Simulation summary

InGaPSb (Pm) by HSE → atomic volume 27.1 Å3/atom
Ag2Au (I4/mmm), +1% (001) biaxial strain by HSEsol+SOC → atomic volume 16.8 Å3/atom
Si4CGe3 (Amm2), P = 12 GPa by GGA-PBEsol → atomic volume 16.5 Å3/atom
ScZrLiZn (P4mm) by GGA-PBEsol → atomic volume 18.6 Å3/atom
chalcopyrite CuAlS2 (I-42d), -1.5% biaxial strain in the (110) plane by GGA-PBEsol → atomic volume 17.7 Å3/atom; vs measured: unstrained CuAlS2 (I-42d): volume = 18.57 Å³/atom (diffraction)
TaNbWMo (I4/mmm) by HSE → atomic volume 16.6 Å3/atom
Cd2SeS (P-4m2) by vdW-DF2 → atomic volume 30.1 Å3/atom
Nb2TaTiSi2 (Immm) by HSE → atomic volume 16.0 Å3/atom
NaLiNb2S4 (P-3m1) by GGA-PBEsol → atomic volume 16.4 Å3/atom
SrMgRh2Ge2 (P-3m1) by HSE → atomic volume 19.4 Å3/atom
Sc2ZnSi2 (P4/mbm) by MACE-MPA-0 (machine-learned potential) → atomic volume 17.3 Å3/atom
Pb2HfOS3 (Immm) by r²SCAN → atomic volume 22.2 Å3/atom
Zr4CO (P2/m) by GGA-PBEsol → atomic volume 16.2 Å3/atom
Te (P3_121) by DFT-LDA → atomic volume 31.0 Å3/atom; vs measured: volume = 34.00 Å³/atom (diffraction)
LiZn3 (P6_3/mmc) by r²SCAN → atomic volume 13.8 Å3/atom
Zn2TiGeO6 (R3) by rev-vdW-DF2 → atomic volume 10.1 Å3/atom